Crystal, Space group, Case, Theory, Result, experiment
Li2CuNbSe2S2, Cmm2, temperature: 300, DFT-r2SCAN, κ_L along c at room temperature (r2SCAN-BTE) 8.34 W/m-K, -
tetragonal ZnAs2, #98, -, DFT-HSE06, E_f -0.15 eV/atom, ZnAs2 (P21/c): formation enthalpy = -73.61 kJ/mol (emf of a molten-salt cell)
rhombohedral BiScAlTe3, #166, -, r2SCAN+D4, modulus of rigidity 13 GPa; Young's modulus 33 GPa, -
TiWNi6, P-6m2, -, DFT-r2SCAN, magnetic moment per atom 0.00 μB/atom, -
cubic TlLa6Te8, #225, -, r2SCAN+rVV10, magnetic moment per atom 0.00 μB/atom, -
orthorhombic ThRu4As10P2, #44, -, DFT-r2SCAN, calculated band gap 0.32 eV, -
NaScTi2O6, R3, -, PBE0, calculated direct gap E_g^dir 6.04 eV; mass per unit volume 3.26 g/cm3; E_hull (compound itself excluded from the hull) 57 meV/atom, -
monoclinic CoFe3Rh8O16, #8, -, r2SCAN+U, max. atomic moment 3.33 μ_B; magnetization 0.04 T; energy by which FM order is favored over the best competing order -6 meV per magnetic atom, -